Computed values

[GW (G₀W₀@PBE)] GaAlO₃ [R3c, #161], +2.4% biaxial strain in the (0001) plane: calculated band gap = 5.54 eV; vs experiment: GaAlO3 (alloy, R-3c): band gap = 6.45 eV (film, XPS energy-loss onset)
[HSE06@PBE] K₂AuAs [Cmcm, #63], +2% biaxial strain in the (001) plane, other dimensions held: calculated band gap = 1.52 eV
[DFT (PBE)] Ba₃SSe₂ [P6̄m2, #187]: elastic constant C33 = 74.22 GPa, elastic constant C44 = 21.20 GPa
[PET-OMat-S (machine-learned potential)] TiTaCo6 [P4/mmm]: average volume per atom = 11.7 Å3/atom
[DFT (PBE)] ordered Hg₀.₅Zn₀.₅Cl₂, nanosheet: ionisation energy = 7.52 eV
[PET-OMAD-S (machine-learned potential)] PbGe [F4̄3m, #216], at 4.5 GPa: average volume per atom = 29.0 Å3/atom
[SevenNet-l3i5 (machine-learned potential)] Ba2TiPbO6 [P4/mmm]: elastic constant C44 = 73.15 GPa
[MACE-MPA-0+D3(BJ) (machine-learned potential)] AgCuAl₂Se₄ [I4̄, #82]: elastic constant C44 = 24.77 GPa, Hill-averaged Poisson ratio = 0.370, v_L (polycrystal) = 4.255 km/s, speed of sound (shear waves, polycrystal) = 1.931 km/s, Debye temperature derived from elastic moduli = 228.4 K
[r2SCAN meta-GGA] B1 KBr: calculated E_g^dir = 5.068 eV; vs experiment: band gap = 7.5 eV
[r2SCAN+D4] ordered Zn₀.₇₅Cd₀.₂₅S₀.₅Se₀.₂₅Te₀.₂₅ [Cm, #8], +1.5% biaxial strain in the (001) plane, other dimensions held: calculated E_g^dir = 0.881 eV
[r2SCAN meta-GGA] YLi2B2C [I4/mmm]: electronic DOS in a window of about ±0.2 eV centered on the Fermi energy = 0.299 states/eV per atom
[PBE+D3(BJ)] ordered WSe₁.₅Te₀.₅ [P3m1, #156], P3m1 order with 6% unlike pairs: average volume per atom = 20.9 Å3/atom
[DFT (PBEsol)] CoNi₂ [P3̄m1, #164]: electronic DOS in a window of about ±0.2 eV centered on the Fermi energy = 1.185 states/eV per atom, average electron speed at the Fermi level = 3.086 10⁵ m/s, spin polarisation of the electronic states near the Fermi level = -73.54 %, highest spin magnetic moment among all atomic sites = 1.667 μB
[DFT (PBEsol)] marcasite RuP₂ (remark: without LO-TO splitting): highest Γ-point phonon frequency = 509 cm-1
[r2SCAN+rVV10] LiTaO₃ [Cmcm, #63] (remark: doubtful: it includes the strain energy of another functional's geometry): formation energy from the elements = -2.79 eV/atom; vs experiment: LiTaO3 (rhombohedral, R3c): formation enthalpy = -1416 kJ/mol (powder, 298 K, oxide melt solution calorimetry with thermochemical cycle)
[DFT (PBEsol)] InGaO3 [Cm], -1.6% biaxial strain in the (010) plane: calculated E_g^dir = 1.619 eV; vs experiment: unstrained InGaO3 (β-Ga2O3 type, C2/m): band gap = 3.3 eV (approximate)
[rSCAN] B2 NbRu [Pm3̄m, #221]: electronic DOS in a window of about ±0.2 eV centered on the Fermi energy = 1.574 states/eV per atom, average electron speed at the Fermi level = 3.401 10⁵ m/s
[DFT (PBE)] AgCd2FeTe4 [Cm], +3% biaxial strain in the (001) plane, other dimensions held: net magnetic moment μ = 0.53 μB/atom
[DFT (PBE)] Na₂HgO₂ [I4/mmm, #139], +0.8% biaxial strain in the (001) plane (remark: doubtful): hole effective mass (harmonic mean over directions) = 1.957 m_e
[DFT (PBEsol)] WRuIrCo [Pmmm, #47], on the lattice of NbRuIrCo: mean nearest-neighbour (NN) spacing = 2.660 Å, ⟨d⟩ from the W site to its 12 NNs = 2.676 Å
[PET-OMat-S+D3(BJ) (machine-learned potential)] ordered GaTe₀.₂₅Se₀.₃₇₅S₀.₃₇₅ [P3m1, #156]: lowest zone-center optical phonon frequency (negative if imaginary) = 13.62 cm-1
[r2SCAN+D3(BJ)] Ti4S4SeTe3 [Pm], on the lattice of Mo4S4SeTe3: electronic DOS in a window of about ±0.4 eV centered on the Fermi energy = 0.468 states/eV per atom
[RPBE] InFeO₃ [R3̄c, #167] (remark: doubtful: it includes the strain energy of another functional's geometry): formation energy from the elements = -1.06 eV/atom
[DFT (PBEsol)] baddeleyite-type NbNO [P21/c], -1.5% biaxial strain in the (001) plane: average volume per atom = 10.3 Å3/atom; vs experiment: unstrained NbNO (P21/c): volume = 10.65 Å³/atom (diffraction)
[DFT (PBEsol)] zinc-blende HfC (remark: doubtful): average volume per atom = 15.7 Å3/atom
[vdW-DF2] ordered In₀.₅Sc₀.₂₅Al₀.₂₅N [Cm, #8] (remark: doubtful: it includes the strain energy of another functional's geometry): formation energy from the elements = -0.90 eV/atom
[DFT (PBEsol)] Ga₂CS [P3m1, #156] (remark: doubtful): cell parameter a = 3.499 Å, mean nearest-neighbour (NN) spacing = 2.087 Å, min. Ga–1NN distance = 1.973 Å, maximum first-shell Ga–neighbour separation r_max = 2.051 Å
[DFT (PBEsol)] orthorhombic LaTiO3 [Pnma], +0.75% biaxial strain in the (001) plane: maximum first-shell O–neighbour separation r_max = 2.005 Å, lattice strain Δd/d_0 of the (001) planes = -0.779 %
[DFT (PBE)] HfSiO₄ [F4̄3m, #216]: lowest zone-center optical phonon frequency (negative if imaginary) = 51.93 cm-1, ⟨ε_∞⟩ = 2.233, directionally averaged long-wavelength refractive index = 1.494, birefringence Δn (n_e − n_o) = 0.000; vs experiment: HfSiO4 (phase not stated): electronic permittivity = 3.8
[MACE-MPA-0 (machine-learned potential)] Co₄Ag₅Sn₃ [P3m1, #156]: elastic constant C44 = 14.81 GPa
[DFT (PBE)] Tm₂NiSn₄ [Cmcm, #63]: formation energy from the elements = -0.51 eV/atom
[DFT-LDA] ordered TiS₀.₅Se₁.₅ [P3m1, #156]: calculated band gap = 0.00 eV